Simulation summary

Formula  Space group  System  Theory  Result  experiment
Ga2AsP  Cm, #8  -2% uniaxial strain along [001]  HSE06@PBE  computed band gap 1.56 eV  unstrained Ga2AsP (alloy, F-43m): band gap = 2.0 eV (300 K)
AlInCu2Se4  P-3m1, #164  -  MACE-MPA-0 (machine-learned potential)  mean atomic volume 24.8 Å^3/atom  -